Simulation summary

formula & space group & case & theory & remark & result & experiment \\
\hline
Li$_{2}$MoSe$_{4}$ & No. 227 & - & DFT (PBEsol) & - & ρ$_{calc}$ 4.495 g cm⁻³; avg. NN distance r$_{NN}$ 2.427 Å; a-axis length 10.80 Å; first-shell ⟨d⟩ at the Se site 2.312 Å & - \\
InGa$_{2}$BP$_{4}$ & No. 44 & - & DFT (r2SCAN) & - & E − E(Amm2 ordering) -23.96 meV/atom & - \\
Ir3Si2 & P-3m1 & - & MACE-MPA-0 (machine-learned potential) & - & compression modulus 258 GPa & - \\
Pb$_{3}$P$_{2}$Se$_{6}$ & No. 147 & -1% axial strain in the [1$\bar{1}$00] direction & SevenNet-l3i5 (machine-learned potential) & - & volume 30 Å³/atom & - \\
Sc$_{2}$SeTe$_{2}$ & No. 166 & - & DFT (LDA) & - & calculated E$_{gap}$ 0.0 eV & - \\
Rb2NaSmCl6 & Fm-3m & - & DFT (PBEsol) & - & ρ$_{calc}$ 3.047 g cm⁻³; avg. NN distance r$_{NN}$ 2.877 Å; a-axis length 10.67 Å; average Rb-site bond length (12 nearest neighbors) 3.772 Å & - \\
LiCoC$_{4}$O$_{4}$ & No. 215 & 8 GPa & DFT (LDA) & - & volume 15 Å³/atom & - \\
Nb$_{4}$Al$_{3}$ & No. 191 & - & hybrid DFT (HSE06) & - & enthalpy of formation -0.4 eV/atom & - \\
C$_{8}$H$_{12}$O$_{4}$ & No. 2 & 6 GPa & PET-OMat-S+D3(BJ) (machine-learned potential) & without LO-TO splitting & highest optical phonon frequency at Γ 3453 1/cm & - \\
Fe$_{2}$CoPt$_{2}$Ni$_{3}$ & No. 47 & -2.25% axial strain in the [100] direction & MACE-MPA-0 (machine-learned potential) & - & strain-induced change in total energy 3.878 meV/atom; uniaxial stress σ (positive in tension) -4.112 GPa & - \\
CrFe$_{3}$ & No. 166 & - & DFT (PBEsol) & - & volume 11 Å³/atom & - \\
Y$_{2}$TiNiSi$_{2}$ & No. 115 & - & PET-OMat-S (machine-learned potential) & - & volume 19 Å³/atom & - \\
Ba$_{2}$Ag$_{4}$Sn$_{3}$Bi & No. 115 & - & PET-OMAD-S (machine-learned potential) & - & second-order elastic constant C$_{11}$ 78.47 GPa; second-order elastic constant C$_{12}$ 36.84 GPa; second-order elastic constant C$_{13}$ 45.77 GPa; second-order elastic constant C$_{33}$ 75.37 GPa; second-order elastic constant C$_{44}$ -9.41 GPa & - \\
Nb3ZnIn2 & P4/mmm & at 3 GPa & DFT (PBEsol) & - & volume 17 Å³/atom & - \\
V$_{3}$NbMn$_{4}$ & No. 47 & - & DFT (PBEsol) & - & enthalpy of formation -0.3 eV/atom & - \\
TaGe & No. 225 & - & AM05 & - & second-order elastic constant C$_{44}$ 27.40 GPa; Poisson's ratio (Voigt–Reuss–Hill average) 0.326; v$_{L}$ (polycrystal) 4.596 km/s; transverse acoustic velocity v$_{T}$ in polycrystalline form 2.337 km/s; θ$_{D}$ from elastic constants 299.6 K & - \\
Pt$_{7}$Al & No. 225 & - & SG4 & - & density of states within about 0.2 eV of the Fermi energy 1.163 states/eV per atom & - \\
NiAg7 & I4/mmm & - & DFT (r2SCAN) & - & ρ$_{calc}$ 10.31 g cm⁻³; avg. NN distance r$_{NN}$ 2.802 Å; a-axis length 4.049 Å; c lattice constant 15.99 Å; average Ag-site bond length (12 nearest neighbors) 2.857 Å & - \\
SnO2 & I4/m & - & DFT (PBEsol) & - & calculated direct gap E$_{g}$,dir 2.048 eV & SnO2 (P42/mnm): band gap 3.5 eV (approximate) \\
ordered Hf$_{2}$In$_{0.5}$Al$_{0.5}$ & No. 65 & cell parameters taken from Hf$_{4}$InSn & DFT (r2SCAN) & - & density of states within about 0.2 eV of the Fermi energy 0.580 states/eV per atom & - \\
ScRhIn5 & P4/mmm & - & DFT (PBEsol) & - & volume 21 Å³/atom & - \\
KBe4As3 & P4/mmm & - & DFT (PBEsol) & doubtful & static dielectric constant ε$_{0}$ 17 & - \\
Fe$_{2}$Sb$_{3}$ & No. 167 & +1.5% isotropic strain within the (0001) plane & DFT (PBEsol) & - & density of states within about 0.2 eV of the Fermi energy 0.770 states/eV per atom; spin polarisation near the Fermi level -25.85 %; highest spin magnetic moment among all atomic sites 0.542 μ_B; magneto-crystalline anisotropy energy per atom (positive values indicate an easy axis) 0.040 meV/atom; MAE per unit volume (positive for easy-axis anisotropy) 0.341 MJ/m³; orbital moment m$_{orb}$ of the most strongly magnetic element 0.029 μ_B & - \\
Cu$_{3}$BrI$_{2}$ & No. 44 & - & DFT (r2SCAN) & - & enthalpy of formation -0.4 eV/atom & - \\
C$_{48}$H$_{20}$Cl$_{4}$ & No. 2 & - & PET-MAD-S 1.6+D3(BJ) (machine-learned potential) & doubtful: the cell isn't fully relaxed & enthalpy of formation 0.0 eV/atom & - \\
Sc$_{2}$Fe$_{17}$ & No. 166 & cell parameters taken from Y$_{2}$Fe$_{17}$ & hybrid DFT (HSE06) & - & calculated E$_{gap}$ 0.0 eV & - \\
TaRh3 & I4/mmm & - & HSEsol & - & volume 14 Å³/atom & TaRh3 (Pm-3m): volume 14.38 Å³/atom (diffraction) \\
Zr$_{6}$GeSb & No. 200 & - & MACE-MPA-0 (machine-learned potential) & - & volume 21 Å³/atom & - \\
CdSnN2 & I41/amd & - & PET-OMat-S (machine-learned potential) & - & enthalpy of formation 0.4 eV/atom & - \\
Ti2SiCrC4 & P3m1 & same cell size and shape as Ti2SiMoC4 & DFT (PBEsol) & - & density of states within about 0.4 eV of the Fermi energy 0.332 states/eV per atom; spin polarisation near the Fermi level 40.55 %; highest spin magnetic moment among all atomic sites 1.859 μ_B & - \\
RbICl$_{2}$ & No. 194 & - & DFT (r2SCAN) & - & directionally averaged hole effective mass (harmonic mean) 2.233 m0 & - \\
ordered Sn$_{0.25}$Ge$_{0.75}$Se$_{0.75}$Te$_{0.25}$ & No. 38 & +2% biaxial strain parallel to (100), zero out-of-plane strain & mBJ & - & 50th-percentile optical transition energy 2.096 eV & - \\